DFT results

Ta2V2Rh3Pd9 (space group P-6m2)
functional: DFT (PBE)
energy of formation: -0.4 eV per atom

Ge2Sb2Se2Te3 (space group Cm)
functional: DFT (PBEsol)
lattice constant a: 13.09 Å
lattice constant b: 5.850 Å
lattice constant c: 9.290 Å
density: 6.098 g/cm³
mean distance to the nearest neighbour: 2.746 Å
β of the conventional cell: 134.7 °

ordered Mg0.25Zn0.75O (space group I-42m), +0.75% biaxial strain in the (001) plane
functional: DFT (PBE)
computed band gap: 1.2 eV
measured: Mg0.25Zn0.75O (alloy, P63mc): band gap = 3.83 eV (film, optical absorption)

GaB5P6 (space group Cm), +1.5% biaxial strain in the (001) plane, other dimensions held
functional: GFN1-xTB (tight binding)
computed smallest direct gap: 0.369 eV

Sr4HgCdGe2 (space group R-3m), at 4 GPa
functional: HSE06 hybrid DFT
computed band gap: 0.0 eV

ThBiSe (space group P4/nmm)
functional: r2SCAN meta-GGA
lowest optical phonon at the zone centre (negative if imaginary): 53.18 cm⁻¹

Mg2ZnO3 (space group Immm)
functional: WC
computed band gap: 2.8 eV

WMo2ReS8 (space group Imm2), +0.8% biaxial strain in the (010) plane
functional: GFN1-xTB (tight binding)
remark: doubtful: it relaxed to a cell whose proportions differ from the given one's by over 8%
density of states within about 0.4 eV of the Fermi level: 0.238 states/eV per atom
energy relative to the unstrained cell: 1.198 meV/atom
mean in-plane stress, positive in tension: 1.424 GPa

rock-salt scandium monosulfide (space group Fm-3m), +0.75% biaxial strain in the (110) plane
functional: DFT (PBEsol)
remark: without LO-TO splitting
top optical phonon: 324 cm⁻¹

InGaAlP3 (space group P3m1), -1% biaxial strain in the (0001) plane
functional: DFT (PBEsol)
remark: doubtful
static permittivity: 12

ordered W0.5Mo0.5N (space group P-6m2), +2.4% shear strain between [1-100] and [0001]
functional: PET-OMAD-S (machine-learned potential)
energy relative to the unstrained cell: 5.392 meV/atom
shear stress: 7.161 GPa

ordered Zr0.5Ti0.5O2 (space group Cm), +1.6% uniaxial strain along [010], other dimensions held
functional: DFT (PBEsol)
remark: doubtful
mean electron mass: 5.47 electron masses

tungsten disulfide, 2D slab, +0.75% biaxial strain in its plane
functional: revPBE
electron affinity: 3.9 eV

δ-hafnium nitride
functional: DFT (PBEsol)
density of states within about 0.2 eV of the Fermi level: 0.303 states/eV per atom
mean Fermi velocity: 10.95 10⁵ m/s

Y2InN3 (space group Immm)
functional: PET-OMAD-S (machine-learned potential)
bulk modulus: 161 GPa

rock-salt titanium nitride, -1.5% biaxial strain in the (001) plane
functional: PET-MAD-S 1.6 (machine-learned potential)
lowest optical phonon at the zone centre (negative if imaginary): 526.2 cm⁻¹

ZnSc2PbO6 (space group P-6m2), on the lattice of ZnIn2PbO6
functional: DFT (PBE)
remark: doubtful
density of states within about 0.2 eV of the Fermi level: 0.103 states/eV per atom

In3P2As (space group Imm2)
functional: DFT (PBEsol)
shear modulus (Hill average): 30.31 GPa
Young's modulus (Hill average): 78.32 GPa
Poisson's ratio (Hill average): 0.292
Vickers hardness (empirical estimate): 4.577 GPa
longitudinal speed of sound in a polycrystal: 4.513 km/s

CdSnO2 (space group P4/nmm)
functional: r2SCAN+D3(BJ)
hole mass (harmonic mean over directions): 0.632 m_e

ordered Sn0.125Si0.875C (space group Pm), +0.75% biaxial strain in the (001) plane
functional: DFT (PBE)
hole mass (harmonic mean over directions): 0.669 m_e
energy relative to the unstrained cell: 1.956 meV/atom
mean in-plane stress, positive in tension: 3.787 GPa

BiIn3Se2Te4, 2D slab
functional: HSE06 hybrid DFT
computed smallest direct gap: 1.263 eV

TaWSSe3 (space group P3m1), -0.75% biaxial strain in the (0001) plane
functional: PBE+D3(BJ)
density of states within about 0.2 eV of the Fermi level: 0.440 states/eV per atom
energy relative to the unstrained cell: 1.784 meV/atom
mean in-plane stress, positive in tension: -1.797 GPa

AgCu2Sb (space group F-43m), at 6 GPa
functional: r2SCAN meta-GGA
volume: 16 Å³ per atom

wurtzite GaAs (space group P63mc), +3.6% uniaxial strain along [11-20]
functional: PET-OMAD-S (machine-learned potential)
lowest optical phonon at the zone centre (negative if imaginary): 52.99 cm⁻¹

Ba2TiPbO6 (space group P4/mmm)
functional: DFT (PBE)
energy of formation: -2.3 eV per atom

BaSnZr2O6 (space group P4/mmm), on the lattice of SrSnZr2O6
functional: HSE06@PBE
computed band gap: 4.3 eV

BaCaRe2H18 (space group P-3m1), +1.2% uniaxial strain along [0001]
functional: DFT (PBE)
mean electron mass: 1.56 electron masses

GeW2 (space group I4/mmm)
functional: PET-OMAD-S (machine-learned potential)
shear modulus (Hill average): 83.04 GPa
Young's modulus (Hill average): 224.5 GPa
elastic constant C11: 314.7 GPa
elastic constant C12: 227.8 GPa
elastic constant C13: 206.2 GPa
elastic constant C33: 365.4 GPa

Sr2SbPO6 (space group Fm-3m)
functional: DFT (PBE)
computed smallest direct gap: 3.047 eV

SrMnC2O6 (space group R-3m)
functional: PBE+U
energy of formation: -2.3 eV per atom

SnPtS2Se2 (space group Pm), -2.4% uniaxial strain along [010]
functional: MACE-MPA-0+D3(BJ) (machine-learned potential)
volume: 22 Å³ per atom

Re2SSeTe2 (space group P3m1)
functional: rev-vdW-DF2
density of states within about 0.2 eV of the Fermi level: 0.922 states/eV per atom